Computed values

When hexagonal Ge1 Ni2 Pd2 Si1 [P-6] is calculated with GGA-PBE, the volume is 13.3 A^3/atom. We ran r²SCAN on trigonal As2 Be2 Mg1 [P-3m1] and found that its volume is 15.9 A^3/atom. When orthorhombic Co1 Cu1 Fe1 Pd1 [Pmmm] ((001) in-plane biaxial strain of +1.5%) is calculated with EAM (force field) (remark: doubtful: it relaxed to a cell whose proportions differ from the given one's by over 8%), the volume is 12.6 A^3/atom. We ran r2SCAN+D3(BJ)-ATM on hexagonal close-packed Ti and found that its volume is 17.1 A^3/atom. When it is measured, the volume is 17.66 Å³/atom (diffraction). We ran GGA-PBEsol on orthorhombic Si4 Ti1 W1 [Amm2] (uniaxial strain ∥ [001]: -3.6%) and found that its volume is 13.5 A^3/atom. When tetragonal Ca1 Mn1 Sb2 [I4/mmm] is calculated with GGA-PBE (remark: not the ground state), the volume is 25.2 A^3/atom. We ran Stillinger-Weber (force field) on tetragonal S2 Se1 Te2 Zn5 [I-4m2] and found that its volume is 24.0 A^3/atom. When monoclinic O6 Pb2 Sn1 Zr1 [Cm] ((001) in-plane biaxial strain of +2.4%) is calculated with GGA-PBEsol, the volume is 14.5 A^3/atom.